DFT results

Compound, Space group, System, experimental value, Method, Atomic volume [A^3/atom]
Br2CsCuI, I4/mmm, -, -, B1WC, 32.4
CaTiP2O8, C2/m, +2.4% biaxial strain in the (100) plane, -, DFT (PBEsol), 12.6
AuMnZr6, Pmmm, -, -, r2SCAN meta-GGA, 20.6
Al3RhZn2, R-3m, 10 GPa, -, PET-OMat-S (machine-learned potential), 14.6
InGa6P4Sb3, Cm, +1% uniaxial strain along [010], -, DFT (PBEsol), 24.2
dolomite-type MgCdC2O6, R-3, -4.5% uniaxial strain along [11-20], unstrained MgCdC2O6 (R-3): volume 10.30 Å³/atom (diffraction), r2SCAN meta-GGA, 10.2
Al2BaGa2O7, P63/m, 3 GPa, -, DFT (PBEsol), 12.0
C12H14N4O6Zn, P-1, 0.5 GPa, "C12H14N4O6Zn (P-1) at ambient pressure: volume 10.34 Å³/atom (273 K, diffraction)", HSE06+D3(BJ), 9.3
N3WY, P21/m, -, -, SevenNet-l3i5 (machine-learned potential), 15.5
CoCu6, Fmmm, -, -, r2SCAN meta-GGA, 11.4
Ir8Ni, I4/mmm, -0.75% uniaxial strain along [100], -, PET-OMat-S (machine-learned potential), 14.1
BMoW, P4/mbm, -, -, r2SCAN meta-GGA, 12.2
Al3As4In2P, Imm2, -, -, DFT (PBEsol), 24.3
Cs2SnF6, Fm-3m, -, -, SevenNet-l3i5 (machine-learned potential), 22.7
AgAl3Ti, P3m1, -, -, DFT (PBEsol), 17.8
Ag6O6Se, R-3, (11-20)-plane biaxial strain: +2%, -, DFT (PBEsol), 13.6
MgHg2Zn2Te5, C2221, -, -, SOGGA, 31.2
Cu2LuSi, Cmcm, -, -, DFT (PBEsol), 15.2
perovskite O3ScV, -, -, -, HSE06 hybrid DFT, 10.2
V2CoMg, F-43m, -, -, DFT (PBEsol), 13.3
La2O4RbTl, P-6m2, -, -, MACE-MPA-0 (machine-learned potential), 19.9
Ga3SSe2, P3m1, 2 GPa, -, PET-MAD-S 1.6+D3(BJ) (machine-learned potential), 22.1
Mo5S6, P-31c, -, -, DFT (PBEsol), 14.9
ordered Mg0.5Cd0.5Te, Cm, "Cm ordering, 54% unlike pairs", -, DFT (PBEsol), 33.8
AgCl3K, R-3c, (0001)-plane biaxial strain: -1.6%, -, DFT-LDA, 23.3
AuCr2Ni, P4/mmm, -, -, PET-OMat-S (machine-learned potential), 12.8
C5N4, R3c, (11-20)-plane biaxial strain: +3%, -, r2SCAN+D3(BJ), 14.6
CdCu2Se4Si, Pmn21, -, -, DFT (PBEsol), 22.0
RhTiV, P2/c, 5 GPa, -, PET-MAD-S 1.6 (machine-learned potential), 14.0
Fe4TaW, P-3m1, -, -, EAM (force field), 12.9
L12 AgCu3, Pm-3m, -, -, HSE12s, 13.7
CoFe2Zn, P4mm, -, -, DFT (PBEsol), 11.4